First-principles data

SevenNet-0 (machine-learned potential) gives Al₂In₂NAs₃ [No. 6] (+2.4% uniaxial deformation along [100], cell otherwise fixed) a strain energy E_s of 2.865 meV per atom and a uniaxial stress (tension positive) of 1.751 GPa. MACE-MPA-0 (machine-learned potential) gives Al₆NiCoRu [No. 156] a lowest Γ-point phonon frequency excluding acoustic modes (imaginary reported as negative) of 72.21 1/cm. PBEsol predicts that PtCo₃Fe₄ [No. 65] (+2% uniaxial deformation along [010], cell otherwise fixed) has a total magnetic moment per atom of 2.04 μB per atom. PBEsol gives TiKPCl [No. 160] (uniaxial strain ε = -1.5% along [0001]) an a of 3.716 Å, a c-axis length of 21.68 Å, a density ρ of 2.948 g/cm3, a mean nearest-neighbour (NN) spacing of 2.661 Å, a shortest Cl–neighbor distance in the first coordination shell of 2.739 Å and a largest Cl–ligand distance in the first coordination shell of 2.739 Å. PET-MAD-S 1.6 (machine-learned potential) gives BiZn₂ [No. 141] a cell volume per atom of 20.2 Å³ per atom. PBEsol gives ZrPbO₃ [No. 221] (pressurized to 5 GPa) a G_H of 88.47 GPa, a polycrystalline Young's modulus (Hill) of 229.9 GPa, an elastic stiffness c11 of 368.0 GPa, an elastic stiffness c12 of 102.8 GPa and an elastic stiffness c44 of 67.11 GPa. In the lab, ZrPbO3 (cubic perovskite, Pm-3m) at ambient pressure shows a C11 of 180.3 GPa (single crystal, paraelectric phase, softened close to the antiferroelectric transition temperature, Brillouin light scattering) and a C44 of 62.6 GPa (single crystal, paraelectric phase, close to the antiferroelectric transition temperature, Brillouin light scattering). PBE gives an atomically thin sheet of GaSbTe₃ a density of states within about 0.2 eV of the Fermi energy of 0.414 states/eV per atom. PBEsol predicts that Na₃As [No. 225] has a cell volume per atom of 22.3 Å³ per atom. Measurements on Na3As (P63/mmc) find a volume of 25.17 Å³/atom (diffraction). PBE gives AlLuLaScO₆ [No. 146] (at the lattice parameters of ScLaBiAlO₆) an average electron effective mass of 1.36 mₑ. LDA gives anatase-type ZrO2 [I41/amd] (-1.5% uniaxial strain along [001]) a strain energy E_s of 1.302 meV per atom and a uniaxial stress (tension positive) of -1.987 GPa. MACE-MPA-0 (machine-learned potential) gives romarchite (SnO) (relaxed from Cmce form 2) (remark: doubtful: it includes the strain energy of another functional's geometry) a formation enthalpy of -1.39 eV atom⁻¹. Experiment gives SnO (P4/nmm) a formation enthalpy of -280.7 kJ/mol (298 K). PBE predicts that InGa₅N₆ [No. 10] (remark: doubtful: it includes the strain energy of another functional's geometry) has a formation enthalpy of 0.11 eV atom⁻¹.